Calculated properties

r2SCAN+D3(BJ) predicts that HfV2SSe5 (P3m1) has an average volume per atom of 21.4 Å^3/atom. DFT-PBEsol gives In2B3P4As (R3m) an average volume per atom of 16.0 Å^3/atom. DFT-PBEsol gives TaNb2Pt3Al6 (Cmmm) an average volume per atom of 15.3 Å^3/atom. In experiments on Bi2S3 (Pnma), the volume is 25.36 Å³/atom (diffraction). AM05 predicts that bismuth sulphide (R-3c) has an average volume per atom of 27.5 Å^3/atom. mBEEF predicts that CoPd (P4/mmm) (remark: not the ground state) has an average volume per atom of 13.4 Å^3/atom. HSE12s predicts that Cd2Hg3S3Se2 (Imm2) (ε_biax = -1.2% in the (001) plane) has an average volume per atom of 26.8 Å^3/atom. DFT-PBEsol predicts that Li2PbGeS4 (I-42m) has an average volume per atom of 20.3 Å^3/atom. DFT-r2SCAN predicts that Li6S2Se (I4/mmm) has an average volume per atom of 16.2 Å^3/atom. r2SCAN+D3(BJ)-ATM predicts that Cd2SiO4 (I-42m) has an average volume per atom of 15.2 Å^3/atom. DFT-HSE06 gives BaMg4Pb2Si (P4/mmm) an average volume per atom of 27.1 Å^3/atom. PET-OMAD-S+D3(BJ) (machine-learned potential) gives Au2ZnSiS4 (Pmn21) (ε_biax = -1.2% in the (001) plane) an average volume per atom of 18.8 Å^3/atom. DFT (LDA) predicts that AlGa2NAs2 (Imm2) has an average volume per atom of 17.6 Å^3/atom. r2SCAN+rVV10 predicts that nickel(II) perrhenate (P-3m1) (ε_biax = +3% in the (0001) plane) (remark: doubtful) has an average volume per atom of 14.7 Å^3/atom. MACE-MPA-0 (machine-learned potential) predicts that Rb6OTe2 (Fm-3m) has an average volume per atom of 39.6 Å^3/atom. MS0 gives Ca6Se3S2 (C2/m) an average volume per atom of 27.3 Å^3/atom. Experimentally, Y2C (R-3m) has a volume of 22.71 Å³/atom (diffraction). DFT-r2SCAN gives Y2C electride (R-3m) an average volume per atom of 23.2 Å^3/atom. When PbNb2O6 (R3m) is measured, the volume is 13.62 Å³/atom (diffraction). vdW-DF2 gives lead niobate (C2/m) an average volume per atom of 15.9 Å^3/atom. DFT-PBEsol gives Ir2PdGa3 (P4/mmm) an average volume per atom of 14.0 Å^3/atom. DFT-PBEsol gives KRhF6 (R-3) an average volume per atom of 14.8 Å^3/atom. DFT-PBEsol gives AlGaAs2O8 (I-4m2) an average volume per atom of 10.2 Å^3/atom. BLYP gives MgPb2SnSe4 (P2/m) an average volume per atom of 29.1 Å^3/atom. DFT-PBEsol predicts that Ta3NbW2Mo2 (Pmm2) has an average volume per atom of 16.4 Å^3/atom. SCAN predicts that BeSnSb2 (I-42d) has an average volume per atom of 28.0 Å^3/atom. Experimentally, TaO (Fm-3m) at ambient pressure has a volume of 10.81 Å³/atom (diffraction). DFT-r2SCAN gives tantalum(II) oxide (R-3m) (P = 16 GPa) an average volume per atom of 10.4 Å^3/atom. When AgAlO2 (P63/mmc) is measured, the volume is 11.09 Å³/atom (diffraction). MACE-MPA-0 (machine-learned potential) predicts that 2H delafossite silver aluminium oxide has an average volume per atom of 11.5 Å^3/atom. MACE-MPA-0 (machine-learned potential) gives NaMg2Cd2P3 (R-3m) an average volume per atom of 22.3 Å^3/atom. DFT-PBEsol gives AuCu2 (Immm) an average volume per atom of 13.3 Å^3/atom. In experiments on unstrained TiNBr (Pmmn), the volume is 18.26 Å³/atom (diffraction). rVV10 gives titanium nitride bromide (R-3m) (uniaxial strain ∥ [11-20]: -1%) an average volume per atom of 16.5 Å^3/atom. Experimentally, unstrained Nb3Au (Pm-3n) has a volume of 17.66 Å³/atom (diffraction). DFT-r2SCAN gives A15 Nb3Au (ε_biax = -0.5% in the (110) plane) an average volume per atom of 17.7 Å^3/atom. DFT-r2SCAN gives Ge7STe6 (R-3m) an average volume per atom of 25.5 Å^3/atom. DFT-PBEsol gives ScSeH (P-6m2) an average volume per atom of 13.4 Å^3/atom. As measured, LaNbO4 (C2/c) has a volume of 13.85 Å³/atom (diffraction). SevenNet-0+D3(BJ) (machine-learned potential) gives lanthanum orthoniobate (P2/c) an average volume per atom of 13.9 Å^3/atom.